With r2SCAN, we obtain for Ca8Y (I4/mmm, #139) a volume of 42 Å3/atom.

Calculations on Ga2HfMo2 (P4/mbm, #127) with r2SCAN yield a volume of 16 Å3/atom.

Calculations on NiAsO4·H2O (C2/c, #15) with r2SCAN+U yield a volume of 10 Å3/atom.

With r2SCAN, we obtain for Na3NpS4 (P2/c, #13) a volume of 23 Å3/atom.

With r2SCAN+U, we obtain for F15MnNa5Zr2 (Cmcm, #63) a volume of 13 Å3/atom. When it is measured, the volume is 13.16 Å³/atom (292 K, diffraction).

Calculations on Na2Co2MnO6 (C2/m) with r2SCAN+U yield a volume of 10 Å3/atom.

With r2SCAN+rVV10, we obtain for CsGeTe3Yb (Cmcm, #63) a volume of 38 Å3/atom.

Calculations on CuF5Ni (P-1, #2) with r2SCAN+U yield a volume of 12 Å3/atom.